DFT results

Measurements on Se (P3221) find a smallest direct gap of 1.95 eV (at an unstated temperature). At the mBJ level, trigonal Se shows a computed minimum direct band gap of 0.906 eV.
As measured, MgSiO3 (enstatite, Pbca) has a band gap of 8.8 eV (300 K, normal-incidence specular reflectance). At the PBEsol level, akimotoite (MgSiO3) (R-3) shows a computed minimum direct band gap of 5.735 eV.
According to HSE06@PBE, tetragonal Bi₂YO₄Cl (P4/mmm) (+2.25% strain along the [001] axis, no transverse cell relaxation) has a computed minimum direct band gap of 2.944 eV.
At the PBE0@PBE level, trigonal ordered GaSe₀.₈₇₅S₀.₁₂₅ (P3m1) (at 0.5 GPa) shows a computed minimum direct band gap of 2.144 eV.
According to r2SCAN, triclinic Si₃GeN₄SeO (P1) (+0.75% biaxial strain parallel to (100)) (remark: doubtful: the k-points may have missed a band edge, or a crossing of bands) has a computed minimum direct band gap of 4.261 eV.
At the LDA level, cubic Cs₂TeI₆ (Fm3̄m) shows a computed minimum direct band gap of 1.408 eV.
According to GLLB-SC, HfGeSi4N8 (I-4) has a computed minimum direct band gap of 4.186 eV.
At the rev-vdW-DF2 level, monoclinic ordered HfS₀.₂₅Se₁.₇₅ (Cm) (+2.4% biaxial (100) strain at constant perpendicular cell length) shows a computed minimum direct band gap of 0.600 eV.
At the HSE06@PBE level, alpha-GeTe (R3m) (-0.5% biaxial strain in the (11-20) plane) shows a computed minimum direct band gap of 0.715 eV.
At the HSE06@PBE level, Ge5SiN8 (F-43m) (-1% biaxial strain in the (001) plane) shows a computed minimum direct band gap of 3.103 eV.
According to HSE06@PBE, a 2D sheet of SnSb₂S₂Te₂ (under an in-plane biaxial strain of -1%) has a computed minimum direct band gap of 0.557 eV.
Experimentally, H2O (ice, P63/mmc) has an optical gap of 7.4 eV (ultraviolet absorption edge). According to PBE+D4, H2O (P42nm) has a computed minimum direct band gap of 5.426 eV.
Measurements on In0.75Ga0.25P (P63mc) find a band gap of 1.6 eV (nanostructure, 10 K, photoluminescence assigned to band-to-band emission). According to r2SCAN, orthorhombic ordered In₀.₇₅Ga₀.₂₅P (Pmm2) (+1.5% biaxial strain parallel to (001)) has a computed minimum direct band gap of 1.156 eV.
At the HSEsol level, monoclinic Sc₂YN₃ (C2/c) shows a computed minimum direct band gap of 1.685 eV.
At the PBE+D3(BJ) level, Ba2OS (R-3m) (+2% biaxial strain in the (0001) plane, other dimensions held) shows a computed minimum direct band gap of 2.267 eV.
In experiments on ScN (rock-salt, Fm-3m), the smallest direct gap is 2.1 eV. At the HSE06 level, hexagonal ScN (P6̄m2) shows a computed minimum direct band gap of 0.922 eV.
Experiment gives unstrained W0.5Mo0.5Se2 (alloy, P63/mmc) a smallest direct gap of 1.56 eV (optical absorption at room temperature). At the HSE06@PBE level, orthorhombic ordered W₀.₅Mo₀.₅Se₂ (Pmma) (-0.5% biaxial strain parallel to (001)) shows a computed minimum direct band gap of 1.488 eV.
According to HSE06@PBE, rhombohedral LaRbAsCl (R3m) (-1% biaxial strain parallel to (0001)) has a computed minimum direct band gap of 2.543 eV.
Experiment gives unstrained InS (Pnnm) a smallest direct gap of 2.44 eV (single crystal, 300 K, optical measurements). According to PBE, InS (Pnnm) (+3.6% biaxial strain in the (100) plane) has a computed minimum direct band gap of 1.405 eV.
At the PW91 level, tetragonal Ag₂BaO₂ (I4₁/amd) (+1% biaxial strain parallel to (110)) shows a computed minimum direct band gap of 1.635 eV.
According to LDA, monoclinic AlB₂N₃ (Cc) has a computed minimum direct band gap of 3.405 eV.
At the GW (G0W0@LDA) level, tetragonal GeTiO₃ (P4mm) shows a computed minimum direct band gap of 4.374 eV.
According to HSE06@PBE, Li8S3O (Pm-3m) has a computed minimum direct band gap of 4.060 eV.
Experimentally, unstrained BiSCl (Pnma) has a band gap of 1.89 eV (experimental value quoted from Springer Materials). According to HSE06@PBE, demicheleite-(Cl) (BiSCl) (ε_[010] = -3%, uniaxial) has a computed minimum direct band gap of 2.648 eV.
At the RPBE level, GeSi11 (Pmm2) shows a computed minimum direct band gap of 0.727 eV.
At the PBEsol level, tetragonal SnMgO₂ (I4mm) shows a computed minimum direct band gap of 2.002 eV.
Measurements on unstrained SiC (cubic, F-43m) find a smallest direct gap of 6.0 eV (300 K). At the GW (G0W0@PBEsol) level, 4H-SiC (P6₃mc) (-1.2% biaxial strain parallel to (0001)) shows a computed minimum direct band gap of 4.235 eV.
Experiment gives BN (hexagonal layered, P63/mmc) a smallest direct gap of 6.36 eV (film, 300 K, photocurrent excitation spectroscopy). At the PBEsol level, wurtzite BN (ε_[112̄0] = -3%, uniaxial) shows a computed minimum direct band gap of 7.926 eV.
According to GW (G0W0@PBE), YInN2 (R-3m) has a computed minimum direct band gap of 2.296 eV.
At the revTPSS level, tetragonal NbRb₃O₈ (I4̄2m) (-1.5% biaxial (100) strain at constant perpendicular cell length) shows a computed minimum direct band gap of 3.163 eV.
At the HSE06@PBE level, monoclinic Ge₂BiSb₃Te₈ (Pm) (remark: doubtful: the step to a band edge, which was taken from another method's bands, may not hold here) shows a computed minimum direct band gap of 0.493 eV.
At the GLLB-SC level, HfZrTi2O8 (Pm) shows a computed minimum direct band gap of 6.052 eV.